First-principles data

HISS+SOC gives tetragonal ordered In0.2Al0.8P (#82) a calculated energy gap of 2.63 eV.

GLLB-SC gives orthorhombic Ba2ZnAsP (#46) a calculated energy gap of 1.68 eV.

HSE06 hybrid DFT predicts that triclinic Lu3CuO6 (#2) (+3% [100] uniaxial strain, lateral dimensions fixed) (remark: doubtful: two programs disagree under PBEsol) has a calculated energy gap of 1.97 eV.

WC gives BaHfN2 (I-42d) a calculated energy gap of 2.09 eV. In the lab, BaHfN2 (P4/nmm) shows a band gap of 2.17 eV (polycrystal, optical absorption edge).

r2SCAN0 gives monoclinic Lu7InO12 (#6) a calculated energy gap of 5.12 eV.

HSE06 hybrid DFT predicts that LiBrF2 (P63/mmc) has a calculated energy gap of 2.35 eV.

HSE06 hybrid DFT predicts that Ba2Mg2As2O (I4/mmm) has a calculated energy gap of 0.91 eV.

RS-DDH predicts that rhombohedral CsSbCl6 (#148) (+2.4% biaxial strain parallel to (0001)) has a calculated energy gap of 4.87 eV.

r2SCANh predicts that tetragonal ScNbO4 (#88) has a calculated energy gap of 4.79 eV. As measured, ScNbO4 (monoclinic wolframite-type, P2/c) has a band gap of 4.8 eV (powder, UV-vis diffuse reflectance).

r2SCAN+D3(BJ)-ATM predicts that orthorhombic Zr2TiC3 (#71) has a calculated energy gap of 0.00 eV.

HSE06 hybrid DFT predicts that rhombohedral Cd6HgSe3Te4 (#160) has a calculated energy gap of 0.73 eV.

HSE06 hybrid DFT gives MgZnTe2 (P-4m2) (1 + 1 superlattice) a calculated energy gap of 2.48 eV.